Simulation summary

| Crystal | Symmetry | Case | Theory | Remark | Calculated band gap [eV] | lab value |
|---|---|---|---|---|---|---|
| nickel(II) selenide | - | (110)-cut slab, thickness ≈ 9 Å, S substituted for the outermost Se | HSE12s | - | 0.00 | - |
| Hf2TaS3Te3 | Cm, no. 8 | two-dimensional (2D) nanosheet, number of layers: 1 | r²SCAN+rVV10 | - | 0.00 | - |
| HfIr3 | Pm-3m | - | HSE06 | - | 0.00 | - |
| HfTiVSe6 | Cm, no. 8 | two-dimensional (2D) nanosheet, 2-layer slab | HSE06+D3(BJ) | - | 0.00 | - |
| Ca3MgIn4 | P4/mmm, no. 123 | (110) face, film thickness 13.1 Å | PBEsol | - | 0.00 | - |
| Hf4SbAs2P | P-6m2, no. 187 | (11-20) face, film thickness 7.5 Å | HSE06 | - | 0.00 | - |
| Zr4Al | I4/m, no. 87 | (110) face, film thickness 14.9 Å | HSE06 | - | 0.00 | - |
| Co2Pt | Pnma, no. 62 | (100) face, film thickness 5.1 Å | HSE03 | - | 0.00 | - |
| NbNi2Al | P4/mmm, no. 123 | (110) face, film thickness 13.7 Å | r²SCAN+rVV10 | - | 0.00 | bulk NbNi2Al (Heusler, Fm-3m): band gap 0 eV (a metal, no gap) |
| strontium titanium oxide | P21/m, no. 11 | (010) face, film thickness 7.7 Å | HSE12s | - | 5.34 | bulk SrTiO3 (Pm-3m): band gap 3.2 eV (powder, photoelectrochemical photocurrent spectrum) |
| ZrSn2Se6 | P-31m | - | LDA | doubtful: the gap is so narrow that the bands may be crossed or inverted | 0.06 | - |
| BaAg2AlSe4 | I222, no. 23 | (100) face, film thickness 10.4 Å | PBEsol+D3(BJ) | - | 0.00 | - |